DFT (PBEsol) run on silver thioarsenate (space group No. 31) finished: volume = 21.7 Å³/atom [observed: volume 22.33 Å³/atom (diffraction)]
MACE-MPA-0 (machine-learned potential) run on scandium tantalate (space group No. 2) finished: volume = 11.3 Å³/atom
r2SCAN meta-GGA run on ordered AlP0.5As0.5 (space group No. 156) finished: volume = 21.6 Å³/atom
r2SCAN meta-GGA run on zinc-blende germanium carbide (space group No. 216) finished: volume = 12.1 Å³/atom
PET-OMat-S+D3(BJ) (machine-learned potential) run on SnSSe (space group Pmn21) finished: volume = 24.2 Å³/atom
DFT (PBEsol) run on ordered Hg0.5Mg0.5S (space group No. 123) finished: volume = 19.2 Å³/atom
DFT (PBEsol) run on ordered NaBr0.75Cl0.25 (space group No. 221) finished: volume = 24.9 Å³/atom
r2SCAN meta-GGA run on ScAuGe (space group F-43m) finished: volume = 20.2 Å³/atom [observed: ScAuGe (P63mc): volume 18.34 Å³/atom (diffraction)]
rev-vdW-DF2 run on 2H graphite (carbon) finished: volume = 8.7 Å³/atom [observed: volume 8.82 Å³/atom (diffraction)]
PET-MAD-S 1.6+D3(BJ) (machine-learned potential) run on TiSiC2 (space group No. 160) finished: volume = 11.5 Å³/atom
DFT (PBEsol) run on sodium bismuth niobium oxide (Na2BiNbO6) (space group No. 225) finished: volume = 13.0 Å³/atom
DFT (PBEsol) run on Cu2InGaO4 (space group P-3m1) finished: volume = 12.3 Å³/atom
DFT (PBEsol) run on iron (space group No. 225) finished: volume = 9.8 Å³/atom [observed: Fe (Im-3m): volume 11.84 Å³/atom (diffraction)]
DFT (PBEsol) run on zinc manganese selenide (ZnMn2Se4) (space group No. 227) finished: volume = 20.4 Å³/atom
DFT (PBEsol) run on scandium yttrium nitride (Sc2YN3) (space group No. 164) finished: volume = 12.2 Å³/atom
DFT-LDA run on B2 ScCu (space group Pm-3m) finished: volume = 16.0 Å³/atom [observed: volume 17.26 Å³/atom (diffraction)]
MS2 run on ordered AlP0.75As0.25 (space group No. 38) finished: volume = 21.0 Å³/atom
PET-OMAD-S (machine-learned potential) run on aluminum indium gallium sulfide (AlInGa2S6) (space group No. 146) finished: volume = 18.7 Å³/atom
DFT (PBE) run on silica (space group No. 82) finished: volume = 16.6 Å³/atom [observed: SiO2 (P3121): volume 12.56 Å³/atom (diffraction)]
vdW-DF run on titanium tantalum hafnium silicide (Ti2TaHfSi4) (space group No. 47) finished: volume = 16.5 Å³/atom
r2SCAN meta-GGA run on orthorhombic Ni3Ta finished: volume = 12.0 Å³/atom [observed: volume 12.22 Å³/atom (diffraction)]
r2SCAN+D3(BJ) run on BeBrCl (space group Ima2) finished: volume = 24.2 Å³/atom
PET-OMAD-S (machine-learned potential) run on Ca4SiI4 (space group No. 215) finished: volume = 41.5 Å³/atom
DFT (PBEsol) run on Ti-Li compound TiLi (space group No. 221) finished: volume = 15.5 Å³/atom
GFN1-xTB (tight binding) run on ordered Al0.75Ga0.25P (space group No. 215) finished: volume = 21.7 Å³/atom
DFT (PBE) run on SnPb2S2Te (space group No. 156) finished: volume = 28.8 Å³/atom
r2SCAN meta-GGA run on GaAlInB5N8 (space group Pm) finished: volume = 8.3 Å³/atom
DFT (PBEsol) run on alpha-V2O5 (space group Pmmn) finished: volume = 12.5 Å³/atom [observed: volume 12.65 Å³/atom (diffraction)]
vdW-DF-cx run on ordered Ga0.5In1.5O3 (space group No. 146) finished: volume = 12.3 Å³/atom
SevenNet-0 (machine-learned potential) run on GaAl5P3As3 (space group No. 157) finished: volume = 22.2 Å³/atom
PET-OMAD-S (machine-learned potential) run on cubic dicalcium silicide finished: volume = 29.6 Å³/atom
DFT (PBEsol) run on ordered Sc0.6In0.4N (space group No. 71) finished: volume = 11.8 Å³/atom